Simulation summary

InGa3PSb3 (space group P3m1), -3% uniaxial strain along [1-100], other dimensions held
functional: DFT-r2SCAN
lowest zone-center optical phonon frequency (negative if imaginary): 31.37 cm⁻¹

Li5AgH4At2 (space group C222, #21)
functional: optB86b-vdW
effective mass of electrons: 0.69 m0

BaLaRu2Ge2 (space group P4mm, #99)
functional: r2SCAN+SOC
formation energy: -0.62 eV/atom

SrSiO3 (space group Pm-3m)
functional: MACE-MPA-0 (machine-learned potential)
lowest zone-center optical phonon frequency (negative if imaginary): 241.2 cm⁻¹

tetragonal GeO2, [110] axis strained uniaxially by +1.6%
functional: DFT-r2SCAN
computed E_g^dir: 2.309 eV
lab value: unstrained GeO2 (rutile, P42/mnm): band gap = 4.68 eV

ordered In0.4Al0.6N (space group R-3m, #166), external pressure of 5 GPa
functional: TASK
computed band-gap energy: 3.70 eV

ordered In0.25Ga0.75Se0.875S0.125 (space group P3m1, #156)
functional: r2SCAN+D3(BJ)
formation energy: -0.67 eV/atom

Ca2PbTe3 (space group P-3m1, #164)
functional: PET-OMAD-S (machine-learned potential)
lowest zone-center optical phonon frequency (negative if imaginary): 48.98 cm⁻¹
Tr(κ_L)/3 at 300 K: 1.834 W/(m·K)
κ_L perpendicular to c at 300 K: 1.951 W/(m·K)
κ_L along the c axis at 300 K: 1.601 W/(m·K)
average κ_L at 300 K (isotopically pure): 1.851 W/(m·K)

NaHSe (space group R3m)
functional: r2SCANh
computed E_g^dir: 3.774 eV

TiNbAlC (space group P63mc)
functional: PET-OMAD-S (machine-learned potential)
bulk modulus B_0: 147 GPa
lab value: TiNbAlC (alloy, P63/mmc): bulk modulus = 183 GPa (synchrotron XRD in diamond anvil cell)

ordered Ba0.5Ca0.5Ag2S2 (space group C2/m, #12)
functional: DFT-PBEsol
lowest zone-center optical phonon frequency (negative if imaginary): 45.18 cm⁻¹

SrBeSbH (space group P3m1), +3% uniaxial strain along [0001]
functional: DFT-PBEsol
lowest zone-center optical phonon frequency (negative if imaginary): 118.8 cm⁻¹

luzonite-type In0.25Ga0.75P (space group P-43m, #215)
functional: DFT-r2SCAN
ρ_calc: 4.318 g/cm³
mean distance to the closest neighbouring atom: 2.394 Å
a: 5.564 Å
average of the 4 shortest interatomic distances from the P site: 2.411 Å

Mg3Pt6CoNi2 (space group C2/m, #12)
functional: MACE-MPA-0 (machine-learned potential)
atomic volume: 14.5 Å³ per atom

LaAuSi2 (space group R-3m, #166)
functional: DFT-r2SCAN
basal-plane resistivity due to electron-phonon scattering at 300 K: 42.49 μΩ-cm
phonon-limited electrical resistivity ρ_c at 300 K: 55.97 μΩ-cm
λ_ep: 0.247
mean free path of electrons at 300 K: 13.06 nm

MoW2N6 (space group C222, #21)
functional: BEEF-vdW
remark: doubtful
hole effective mass m_h* harmonically averaged over directions: 0.743 m0

ordered Sc0.2Al0.8N (space group I-4m2, #119)
functional: DFT-PBEsol
atomic volume: 11.2 Å³ per atom

Ta2Mo4C3N3 (space group P3m1, #156)
functional: DFT-HSE06
computed band-gap energy: 0.00 eV

Zr2CTe (space group P6_3/mmc, #194)
functional: DFT-PBEsol
average DOS within approximately ±0.2 eV of the Fermi level: 0.249 states/eV per atom
arithmetic mean of the Voigt and Reuss shear moduli: 101.1 GPa
E_Hill: 247.3 GPa
second-order elastic constant C11: 260.5 GPa
second-order elastic constant C12: 78.36 GPa
second-order elastic constant C13: 96.02 GPa

SrCaZn2Cl8 (space group I-4)
functional: DFT-r2SCAN
remark: doubtful
hole effective mass m_h* harmonically averaged over directions: 1.672 m0

L12 VRh3
functional: SCAN
atomic volume: 13.2 Å³ per atom
lab value: volume = 13.55 Å³/atom (diffraction)

ordered Ba0.5Sr0.5Au2AgZn2 (space group C2/m, #12), external pressure of 1.5 GPa
functional: DFT-r2SCAN
remark: without LO-TO splitting
highest Γ-point phonon frequency: 181 cm⁻¹

Mo3Ge4Si2 (space group C222, #21)
functional: DFT-PBEsol
formation energy: -0.30 eV/atom

NdCuSi (space group P6_3/mmc, #194)
functional: PBEsol+U
atomic volume: 19.6 Å³ per atom
lab value: volume = 20.01 Å³/atom (diffraction)